{"compound": "wurtzite BeTe", "space_group": "P6_3mc, No. 186", "method": "r²SCAN", "G-modulus [GPa]": 42, "Young's modulus of elasticity [GPa]": 103}
{"compound": "NiO", "space_group": "P6_3/mmc, No. 194", "method": "r²SCAN", "G-modulus [GPa]": 88, "Young's modulus of elasticity [GPa]": 232, "lab value": "NiO (Fm-3m): shear modulus 90.77 GPa (single crystal, 298 K), Young's modulus 231.9 GPa (single crystal, 298 K)"}
{"compound": "MnCu4Sn", "space_group": "F-43m, No. 216", "method": "r²SCAN", "G-modulus [GPa]": 63, "Young's modulus of elasticity [GPa]": 163}
{"compound": "Fe2OF4", "space_group": "P21/c", "method": "r2SCAN+U", "G-modulus [GPa]": 35, "Young's modulus of elasticity [GPa]": 91}
{"compound": "Mn2IrGe", "space_group": "P4/mmm, No. 123", "method": "r²SCAN", "G-modulus [GPa]": 78, "Young's modulus of elasticity [GPa]": 202}
{"compound": "W2Mo2Mn3", "space_group": "P6/mmm", "method": "r²SCAN", "G-modulus [GPa]": 120, "Young's modulus of elasticity [GPa]": 299}
{"compound": "Li4RhH4", "space_group": "I4/m, No. 87", "method": "r²SCAN", "G-modulus [GPa]": 29, "Young's modulus of elasticity [GPa]": 71}
{"compound": "ScZrS2", "space_group": "P6_3/mmc, No. 194", "method": "r2SCAN+rVV10", "G-modulus [GPa]": 89, "Young's modulus of elasticity [GPa]": 217}